As measured, Mo (Im-3m) has a volume of 15.58 Å³/atom (diffraction). fcc molybdenum was studied in TPSS, where its V/N equals 15.9 Å3/atom. Cd5 Ni5 Sr2 [P6̄m2] was studied in SevenNet-l3i5 (machine-learned potential), where its V/N equals 20.0 Å3/atom.